Calculated properties

Compound  Symmetry  Case  Theory  Calculated VBM–CBM gap [eV]  experiment
Mg8SeTe7  Fmm2  -  r2SCAN  2.92  -
Ta11Cr  No. 65  pressurized to 8 GPa  mBEEF  0.00  -
Lu3NbO7  Pnma  -  DD-r2SCANH  5.01  Lu3NbO7 (alloy, Fm-3m): band gap = 3.8 eV (absorption edge in optical transmission)
Pt3SSe2Te3  No. 156  -  rev-vdW-DF2  0.00  -